First-principles data

ordered Hf0.5Ti0.5Al [P4/mmm, #123], +1.5% shear strain between [001] and [110] by r2SCAN+SOC → electronic density of states near the Fermi level (within about 0.2 eV) 0.724 states/eV per atom, average band velocity magnitude at E_F 4.476 10⁵ m/s, strain-induced change in total energy 1.426 meV/atom, shearing stress (τ) 1.751 GPa
Ti7MnGe4 [C2/m], +1.6% biaxial strain in the (001) plane by PET-OMAD-S (machine-learned potential) → wavenumber of the lowest-lying optical phonon at the Brillouin zone centre (negative if imaginary) 31.21 cm⁻¹
Ti2NiGa [P4/mmm, #123], on the lattice of Sc2NiGa by r2SCAN → net magnetization 0.57 μB/atom
Sr2CuO2Cl [R-3m, #166] by DD-PBE0 → calculated band gap E_g 5.12 eV
Li2TlNO4 [I-42m, #121] by r2SCAN → density ρ 5.371 g/cm^3, average nearest-neighbor distance 1.735 angstrom, unit-cell edge length a 5.148 angstrom, c-axis length 6.911 angstrom, N-site bond length averaged over the 4 nearest neighbours 1.385 angstrom
Rh5Zn [P4/mmm] by PBEsol → wavenumber of the lowest-lying optical phonon at the Brillouin zone centre (negative if imaginary) 91.25 cm⁻¹
CoNi3Mn2 [P3m1] by MACE-MPA-0 (machine-learned potential) → wavenumber of the lowest-lying optical phonon at the Brillouin zone centre (negative if imaginary) 69.39 cm⁻¹
Li3H3As2 [Pm] by r2SCAN+D4 → hole effective mass (harmonic mean over directions) 0.593 m₀
GeS2 [I-42d, #122], at 6 GPa by r2SCAN (remark: doubtful: two programs disagree under PBEsol) → orientation-averaged phonon thermal conductivity at 300 K 7.285 W/(m K), lattice contribution to the c-axis thermal conductivity at 300 K 10.24 W/(m K), orientation-averaged phonon thermal conductivity at 300 K for isotopically pure material 7.605 W/(m K)
CaZn5O6 [P31m] by PBEsol → electron effective mass 0.21 m₀
NiAgIn4 [P4/mmm, #123] by PBEsol+DMFT → maximum long-time d-shell magnetic moment in the paramagnetic phase 0.039 μ_B, largest instantaneous d-shell magnetic moment 0.952 μ_B, quasiparticle mass enhancement 1.082
r-BN [R3m], +2% uniaxial strain along [11-20] by r2SCAN+rVV10 → average volume per atom 8.9 Å³ per atom [experiment: unstrained BN (F-43m): volume 5.91 Å³/atom (diffraction)]
ordered Zn0.5Cd0.5P2 [Pc, #7], +3% shear strain between [010] and [001] by PBEsol (remark: without LO-TO splitting) → highest-frequency Γ mode without LO–TO splitting 465 cm⁻¹
AuAg [R-3m, #166] by SCAN+rVV10 → average volume per atom 16.8 Å³ per atom
LuH2Br [R-3m, #166] by optB88-vdW → wavenumber of the lowest-lying optical phonon at the Brillouin zone centre (negative if imaginary) 72.56 cm⁻¹
chalcostibite CuSbS2 [Pnma] by PBEsol → wavenumber of the lowest-lying optical phonon at the Brillouin zone centre (negative if imaginary) 30.76 cm⁻¹, orientation-averaged phonon thermal conductivity at 300 K 3.192 W/(m K), orientation-averaged phonon thermal conductivity at 300 K for isotopically pure material 3.204 W/(m K) [experiment: thermal conductivity 1.5 W/(m K) (300 K)]
ordered Sc0.4In0.2Ga0.4N [I4mm, #107] by r2SCAN → average volume per atom 11.0 Å³ per atom
W [Im-3m], +0.5% uniaxial strain along [111] by r2SCAN → phonon-limited basal-plane resistivity at 300 K 5.024 μΩ cm, phonon-limited resistivity along the c axis at 300 K 5.072 μΩ cm, λ_ep 0.255, electronic mean free path at T = 300 K 19.41 nm [experiment: unstrained W (Im-3m): resistivity 5.51 μΩ cm (293 K, wire), electron–phonon coupling constant 0.28 (empirical, from tunnelling, Tc and specific heat); unstrained W (bcc, Im-3m): resistivity 5.49 μΩ cm (293 K)]
ordered Mg0.4Cd0.2Zn0.4Se [R3m, #160], +0.5% biaxial strain in the (0001) plane by PBEsol → wavenumber of the lowest-lying optical phonon at the Brillouin zone centre (negative if imaginary) 30.56 cm⁻¹
FrTl2NbS4 [I-42m], +0.8% uniaxial strain along [110] by r2SCAN → strain-induced change in total energy 0.025 meV/atom, uniaxial stress (tension positive) 0.026 GPa
SrLaAsS [R3m, #160] by r2SCAN → calculated band gap E_g 1.06 eV
ordered Mg0.5Hg0.5SnAs1.5P0.5 [P1, #1] by PET-OMat-S (machine-learned potential) → average volume per atom 28.3 Å³ per atom
MgAlGaSnAs4 [I-4, #82] by PET-MAD-S 1.6 (machine-learned potential) → bulk modulus 59 GPa
NbCu2 [I4/mmm, #139] by PBEsol → bulk resistivity at room temperature 15.6 μΩ cm
In3P2As [Imm2] by PBEsol → bulk modulus 63 GPa
ScHfMo4 [F-43m, #216], at 2.5 GPa by PBEsol → wavenumber of the lowest-lying optical phonon at the Brillouin zone centre (negative if imaginary) 141.6 cm⁻¹
ordered Cd0.75Zn0.25Te [Amm2, #38], +1.5% uniaxial strain along [100] by PET-OMat-S+D3(BJ) (machine-learned potential) → wavenumber of the lowest-lying optical phonon at the Brillouin zone centre (negative if imaginary) 19.89 cm⁻¹
Hf3NbAl2 [P-3m1, #164] by SCAN → electronic density of states near the Fermi level (within about 0.2 eV) 0.839 states/eV per atom
Pd2InHf [P4/mmm], on the lattice of Pd2InAl by HSE06 → wavenumber of the lowest-lying optical phonon at the Brillouin zone centre (negative if imaginary) 118.5 cm⁻¹
ScPS2Se2 [C2] by LDA → wavenumber of the lowest-lying optical phonon at the Brillouin zone centre (negative if imaginary) 62.48 cm⁻¹
ordered Mg0.5Cd0.25Zn0.25Se [P-4m2, #115], +2% biaxial strain in the (110) plane by PBEsol → average volume per atom 25.9 Å³ per atom
ZnHfPtPd [F-43m] by r2SCAN+D3(BJ)-ATM → formation energy -0.84 eV atom⁻¹